Computed values

With r²SCAN, we obtain for TcSb in Pnma a bulk elastic modulus of 150 GPa.

Calculations on IrLaAs in I4_1md with r²SCAN yield a bulk elastic modulus of 125 GPa.

With GGA-PBE, we obtain for CuZr2 in I4/mmm a bulk elastic modulus of 109 GPa.

With r²SCAN, we obtain for L21 InAu2Ce a bulk elastic modulus of 85 GPa.

Calculations on Re2Cr3C3 in P-6m2 with r²SCAN yield a bulk elastic modulus of 303 GPa.

With r²SCAN, we obtain for BeZr2SiS in P-6m2 a bulk elastic modulus of 137 GPa.

Calculations on Ir3ScH in Pm-3m with r²SCAN yield a bulk elastic modulus of 261 GPa.

In the lab, LiNbO3 (R3c) shows a bulk modulus of 112 GPa. With r²SCAN, we obtain for ferroelectric LiNbO3 in R3c a bulk elastic modulus of 116 GPa.

Calculations on Ti4WSi3 in P-31m with r²SCAN yield a bulk elastic modulus of 172 GPa.

With GGA-PBE, we obtain for Sn2Ti9B2S6 in P-6m2 a bulk elastic modulus of 137 GPa.

Calculations on Sn4Pt in Ccce with r²SCAN yield a bulk elastic modulus of 71 GPa.

With r²SCAN, we obtain for rhodium monoboride in P6_3/mmc a bulk elastic modulus of 295 GPa.

With GGA-PBE, we obtain for HfRh in Cmcm a bulk elastic modulus of 170 GPa.

Calculations on HgTlCl3 in Pnma with r2SCAN+rVV10 yield a bulk elastic modulus of 21 GPa.

Calculations on K2Ti6O12S in C2/m with r2SCAN+rVV10 yield a bulk elastic modulus of 68 GPa.

With GGA-PBE, we obtain for Zn3Sm in R-3m a bulk elastic modulus of 68 GPa.

Calculations on rock salt lutetium monoselenide with r²SCAN yield a bulk elastic modulus of 93 GPa.

With r²SCAN, we obtain for Zr3Ba2O8 in C2/m a bulk elastic modulus of 108 GPa.

Calculations on BiY3O4Br4 in P4mm with r2SCAN+rVV10 yield a bulk elastic modulus of 41 GPa.

When MgO (Fm-3m) is measured, the bulk modulus is 164 GPa. Calculations on B1 magnesium oxide with r2SCAN+rVV10 yield a bulk elastic modulus of 170 GPa.

With GGA-PBE, we obtain for Ruddlesden-Popper strontium orthotitanate in I4/mmm a bulk elastic modulus of 126 GPa.

With r²SCAN, we obtain for CrB-type CoTh a bulk elastic modulus of 104 GPa.

Calculations on AuPd2CaSb in P4/nmm with r²SCAN yield a bulk elastic modulus of 91 GPa.

With r²SCAN, we obtain for CuScGe in F-43m a bulk elastic modulus of 107 GPa.